LDA+U run on half-Heusler ErNiBi finished: V/N = 20.8 Å³/atom
HSE06 run on Ti4ZnSiC2 (P-6m2) finished: computed energy band gap = 0.00 eV
PET-OMat-S (machine-learned potential) run on K2PbHfSe4 (P2/m) finished: bulk modulus B = 34 GPa
r2SCAN run on V6AlSn (Pm-3) finished: spin polarisation of the electronic states near the Fermi level = -41.23 %, maximum site-projected spin moment = 0.323 μ_B, isotropic Poisson ratio (VRH) = 0.356, polycrystalline longitudinal elastic wave velocity vl = 6.077 km/s, transverse elastic wave velocity in the polycrystal = 2.872 km/s, Debye temperature (elastic) = 396.0 K
SevenNet-l3i5 (machine-learned potential) run on SrCoIn (Pnma), on the lattice of SrIrIn finished: bulk modulus B = 39 GPa
r2SCAN run on NaAgC2N2 (R-3m) finished: conduction-band effective mass = 0.58 m₀
HSE06 run on lithium niobite (P63/mmc), under uniaxial strain of -3% in the [1-100] direction finished: a-axis length = 2.831 Å, unit cell dimension c = 10.45 Å, crystallographic density Dx = 5.924 g/cc, average nearest-neighbour interatomic distance = 2.064 Å, shortest Nb nearest-neighbour distance = 2.091 Å, longest Nb–neighbour distance in the first coordination sphere = 2.124 Å; vs measured: unstrained LiNbO2 (P63/mmc): a = 2.921, c = 10.459 Å (diffraction)
r²SCAN+D3(BJ) run on Bi2OS2 (P4/nmm), -2.25% equibiaxial strain in (001), other strain components zero finished: energy relative to the unstrained structure = 17.21 meV atom⁻¹, mean biaxial stress (tension positive) = -5.738 GPa
SevenNet-0 (machine-learned potential) run on TaTiCo6 (I4mm) finished: V/N = 11.8 Å³/atom
LDA run on Ir2CdGa (Fm-3m) finished: DOS within ~0.2 eV of EF = 0.277 states/eV per atom, mean Fermi velocity ⟨vF⟩ = 8.533 10⁵ m/s, polycrystalline shear modulus in the Voigt-Reuss-Hill approximation = 63.57 GPa, Young's modulus (Voigt–Reuss–Hill average) = 175.0 GPa, elastic stiffness constant C11 = 312.3 GPa, elastic stiffness constant C12 = 198.5 GPa
PBEsol run on wurtzite mercuric sulfide (P63mc) finished: energy per atom referenced to the R3m structure = 0.02 meV atom⁻¹
rigid-ion Morse (force field) run on monoclinic CaGe2O5 finished: V/N = 11.8 Å³/atom; vs measured: CaGe2O5 (P1): volume 11.28 Å³/atom (diffraction)
rigid-ion Morse (force field) run on ordered Sr0.75Ca0.25O (Cmmm) finished: polycrystalline shear modulus in the Voigt-Reuss-Hill approximation = 46.09 GPa, Young's modulus (Voigt–Reuss–Hill average) = 117.0 GPa, isotropic Poisson ratio (VRH) = 0.269, polycrystalline longitudinal elastic wave velocity vl = 5.555 km/s, transverse elastic wave velocity in the polycrystal = 3.123 km/s, Debye temperature (elastic) = 409.6 K
r2SCAN run on AuAg6 (R-3m), P = 10 GPa finished: V/N = 16.2 Å³/atom
r²SCAN+D3(BJ) run on C14H4Se12 (P-1) finished: conduction-band effective mass = 2.28 m₀
HSE06 run on ZnGeSe (P3m1), lattice parameters set to HgGeSe values finished: computed energy band gap = 0.00 eV